DFT results

PET-OMAD-S (machine-learned potential) predicts that HfTi$_2$N$_3$ (I4/mmm) has an elastic constant C44 of 113.4 GPa, a Poisson's ratio (Hill average) of 0.244, a longitudinal speed of sound in a polycrystal of 7.242 km/s, a transverse speed of sound in a polycrystal of 4.216 km/s and an elastic Debye temperature of 643.9 K.
PET-OMAD-S (machine-learned potential) predicts that GaAl3Sb4 (P-4m2) has an elastic constant C44 of 37.04 GPa, a Poisson's ratio (Hill average) of 0.250, a Vickers hardness (empirical estimate) of 4.294 GPa, a longitudinal speed of sound in a polycrystal of 4.323 km/s, a transverse speed of sound in a polycrystal of 2.495 km/s and an elastic Debye temperature of 268.5 K.
PET-OMat-S (machine-learned potential) gives TiMoN (P3m1) an elastic constant C44 of 70.55 GPa, a Poisson's ratio (Hill average) of 0.300, a longitudinal speed of sound in a polycrystal of 7.130 km/s, a transverse speed of sound in a polycrystal of 3.808 km/s and an elastic Debye temperature of 548.7 K.
GGA-PBEsol gives Heusler LuPd$_2$In (Fm-3m) an elastic constant C44 of 59.05 GPa, a Poisson's ratio (Hill average) of 0.357, a longitudinal speed of sound in a polycrystal of 3.967 km/s, a transverse speed of sound in a polycrystal of 1.870 km/s and an elastic Debye temperature of 238.6 K.
GGA-PBEsol predicts that B$_2$NAs (P-4m2) has an elastic constant C44 of 198.1 GPa, a Poisson's ratio (Hill average) of 0.170, a Vickers hardness (empirical estimate) of 26.31 GPa, a longitudinal speed of sound in a polycrystal of 9.510 km/s, a transverse speed of sound in a polycrystal of 5.996 km/s and an elastic Debye temperature of 928.6 K.
PET-MAD-S 1.6 (machine-learned potential) gives TiWN (P3m1) an elastic constant C44 of 70.39 GPa, a Poisson's ratio (Hill average) of 0.347, a longitudinal speed of sound in a polycrystal of 5.894 km/s, a transverse speed of sound in a polycrystal of 2.853 km/s and an elastic Debye temperature of 416.9 K.
PET-OMAD-S (machine-learned potential) predicts that GaAl2Sb2As (I-4m2) has an elastic constant C44 of 38.99 GPa, a Poisson's ratio (Hill average) of 0.268, a Vickers hardness (empirical estimate) of 4.499 GPa, a longitudinal speed of sound in a polycrystal of 4.534 km/s, a transverse speed of sound in a polycrystal of 2.552 km/s and an elastic Debye temperature of 282.6 K.
GGA-PBEsol predicts that Heusler LiNi$_2$Ge (Fm-3m) has an elastic constant C44 of 112.6 GPa and a Poisson's ratio (Hill average) of 0.359.
PET-OMAD-S (machine-learned potential) gives GaAl$_3$As$_4$ (R3m) an elastic constant C44 of 31.77 GPa, a Poisson's ratio (Hill average) of 0.269, a Vickers hardness (empirical estimate) of 5.485 GPa, a longitudinal speed of sound in a polycrystal of 5.302 km/s, a transverse speed of sound in a polycrystal of 2.981 km/s and an elastic Debye temperature of 347.9 K.
PET-OMAD-S (machine-learned potential) predicts that LiBeP (P4/nmm) has an elastic constant C44 of 42.98 GPa, a Poisson's ratio (Hill average) of 0.191, a longitudinal speed of sound in a polycrystal of 7.661 km/s, a transverse speed of sound in a polycrystal of 4.734 km/s and an elastic Debye temperature of 665.3 K.
PET-OMAD-S (machine-learned potential) predicts that anatase-type SnO2 (I41/amd) has an elastic constant C44 of 29.02 GPa, a Poisson's ratio (Hill average) of 0.365, a longitudinal speed of sound in a polycrystal of 5.888 km/s, a transverse speed of sound in a polycrystal of 2.711 km/s and an elastic Debye temperature of 379.8 K. Experiment gives SnO2 (P42/mnm) a Poisson's ratio of 0.29 (single crystal, Voigt-Reuss-Hill average of ultrasonic elastic constants), a longitudinal speed of sound of 7.046 km/s (single crystal, Voigt-Reuss-Hill average of ultrasonic elastic constants) and a Debye temperature of 570 K. Experiment gives SnO2 (cassiterite, P42/mnm) a transverse speed of sound of 3.4 km/s (mean value for mineral).
SevenNet-l3i5 (machine-learned potential) predicts that WNbC (R3m) has an elastic constant C44 of 62.27 GPa, a Poisson's ratio (Hill average) of 0.366, a longitudinal speed of sound in a polycrystal of 4.968 km/s, a transverse speed of sound in a polycrystal of 2.281 km/s and an elastic Debye temperature of 320.3 K.
GGA-PBEsol predicts that half-Heusler HfPtGe (F-43m) has an elastic constant C44 of 83.67 GPa, a Poisson's ratio (Hill average) of 0.324, a longitudinal speed of sound in a polycrystal of 4.419 km/s, a transverse speed of sound in a polycrystal of 2.254 km/s and an elastic Debye temperature of 282.2 K.
PET-MAD-S 1.6 (machine-learned potential) predicts that GaAlN$_2$ (R-3m) has an elastic constant C44 of 147.1 GPa, a Poisson's ratio (Hill average) of 0.223, a longitudinal speed of sound in a polycrystal of 9.086 km/s, a transverse speed of sound in a polycrystal of 5.428 km/s and an elastic Debye temperature of 866.2 K.
PET-MAD-S 1.6 (machine-learned potential) predicts that HfSiC$_2$ (P-4m2) has an elastic constant C44 of 63.43 GPa, a Poisson's ratio (Hill average) of 0.338, a longitudinal speed of sound in a polycrystal of 5.826 km/s, a transverse speed of sound in a polycrystal of 2.882 km/s and an elastic Debye temperature of 411.2 K.
PET-OMAD-S (machine-learned potential) gives AgPt (P-3m1) an elastic constant C44 of 36.50 GPa, a Poisson's ratio (Hill average) of 0.350, a longitudinal speed of sound in a polycrystal of 4.039 km/s, a transverse speed of sound in a polycrystal of 1.938 km/s and an elastic Debye temperature of 259.4 K.